{"formula": "MoWS4", "case": "two-dimensional crystal, under an in-plane biaxial strain of -2%", "xc": "HSE06@PBE", "calculated direct band gap [eV]": 2.367}
{"formula": "AlBN2", "sg": "P-6m2", "xc": "GW (G0W0 from LDA)", "calculated direct band gap [eV]": 3.919}
{"formula": "3C-silicon carbide", "xc": "DFT (r2SCAN)", "calculated direct band gap [eV]": 5.058, "expt.": "smallest direct gap 5.8 eV (3C, X5v-X1c critical point transition, assigned with band calculation, reflectivity)"}
{"formula": "InAlGaScO6", "sg": "R3", "case": "+1.5% [0001] uniaxial strain, lateral dimensions fixed", "xc": "hybrid DFT (HSE06)", "calculated direct band gap [eV]": 4.968}
{"formula": "CsCl-type cesium bromide", "case": "+1.2% biaxial strain parallel to (110)", "xc": "GW (G0W0 from PBE)", "calculated direct band gap [eV]": 6.841, "expt.": "unstrained CsBr (Pm-3m): band gap 7.3 eV"}
{"formula": "Al2PAs", "sg": "P3m1", "case": "pressurized to 1 GPa", "xc": "HSE06@PBE", "calculated direct band gap [eV]": 2.581}
{"formula": "VInPb2O6", "sg": "Pmm2", "xc": "hybrid DFT (HSE06)", "calculated direct band gap [eV]": 2.361}
{"formula": "beta-gallium(II) sulfide", "case": "+3% biaxial strain parallel to (0001)", "xc": "HSE06@PBE", "calculated direct band gap [eV]": 1.780, "expt.": "unstrained GaS (P63/mmc): smallest direct gap 3.05 eV"}